First-principles data

PBEsol gives BiNaCs<sub>2</sub> [P6<sub>3</sub>/mmc] an atomic volume of 46 Å3/atom.

r2SCAN predicts that Li<sub>4</sub>HF<sub>3</sub> [Pm-3m] (-1.5% uniaxial strain along [111]) has a calculated E<sub>g</sub>^dir of 8.147 eV.

HSE06 predicts that GeSe [P63/mmc] has an atomic volume of 23 Å3/atom. As measured, GeSe (Pnma) has a volume of 22.91 Å³/atom (diffraction).

PET-OMAD-S (machine-learned potential) gives Ba2TlNbO6 [R-3] an atomic volume of 15 Å3/atom.

LAK predicts that Fe<sub>2</sub>LaGe [P6<sub>3</sub>/mmc] has an average DOS within approximately ±0.2 eV of the Fermi level of 0.579 states/eV per atom, a spin polarisation near the Fermi level of -54.19 % and a maximum site-projected spin moment of 2.703 Bohr magnetons.

r2SCAN predicts that Hf5Ga3 [P4/mmm] has an average DOS within approximately ±0.2 eV of the Fermi level of 0.502 states/eV per atom.

PBEsol predicts that Ca3GdNP2 [Immm] has a bulk modulus K of 71 GPa.

LDA gives In<sub>2</sub>IrBa [Cmcm] (at 3 GPa) an average DOS within approximately ±0.2 eV of the Fermi level of 0.473 states/eV per atom.

LDA predicts that TlGeP [P3m1] has an average DOS within approximately ±0.2 eV of the Fermi level of 0.040 states/eV per atom.

OFR2 gives WNb<sub>2</sub>Hf<sub>2</sub>C<sub>5</sub> [R3m] (R3m order with 10% unlike pairs) (remark: doubtful: it includes the strain energy of another functional's geometry) an E<sub>form</sub> of -0.7 eV per atom.

HISS predicts that Sn<sub>8</sub>PdAgNi<sub>4</sub> [C2/m] (-3% biaxial strain in the (001) plane) has a calculated bandgap energy of 0.0 eV.

TASK gives Sc<sub>2</sub>MgSiN<sub>4</sub> [I-42m] a hole conductivity effective mass (directional harmonic mean) of 3.377 m_e.

HSE06 predicts that SnAl<sub>2</sub>GaLa<sub>2</sub> [P-6m2] has a calculated bandgap energy of 0.0 eV.

SCAN gives MgAuY<sub>2</sub> [Fm-3m] (+2% biaxial strain in the (111) plane, other dimensions held) a calculated bandgap energy of 0.0 eV.

LDA predicts that Zr<sub>2</sub>N<sub>2</sub>O [I4/mmm] (+3% biaxial strain in the (100) plane) (remark: doubtful) has a conduction-band effective mass of 0.36 m_e.

optB88-vdW gives Ta<sub>2</sub>LaNaO<sub>6</sub> [Fm-3m] an average DOS within approximately ±0.2 eV of the Fermi level of 0.297 states/eV per atom.

r2SCAN predicts that Sn<sub>2</sub>AuPdAg<sub>2</sub> [P4/nmm] (on the lattice of Cu2PdAuSn2) has an average DOS within approximately ±0.4 eV of the Fermi level of 0.294 states/eV per atom.

LDA gives TaRb<sub>3</sub>Te<sub>4</sub> [I-43m] a calculated E<sub>g</sub>^dir of 1.306 eV.

PET-OMAD-S+D3(BJ) (machine-learned potential) predicts that C10H10F6ClN2P [C2/m] has an atomic volume of 11 Å3/atom.

rigid-ion Morse (force field) predicts that Ca<sub>5</sub>BaO<sub>6</sub> [C2/m] (-1.5% biaxial strain in the (001) plane) has an atomic volume of 14 Å3/atom.

r2SCAN gives Fe3Co6Ni2Pd4 [P1] (remark: doubtful: it includes the strain energy of another functional's geometry) an E<sub>form</sub> of 0.1 eV per atom.

Stillinger-Weber (force field) predicts that ordered Hg<sub>0.2</sub>Zn<sub>0.8</sub>S [I-4] has a softest optical mode frequency at q = 0 (negative if unstable) of 90.90 1/cm.

PET-OMat-S (machine-learned potential) predicts that InCu<sub>6</sub>Ba<sub>2</sub> [P-3m1] (remark: without LO-TO splitting) has a top zone-centre optical mode of 157 1/cm.

r2SCAN predicts that Sn<sub>2</sub>SrBaF<sub>12</sub> [R-3m] has a calculated bandgap energy of 5.9 eV.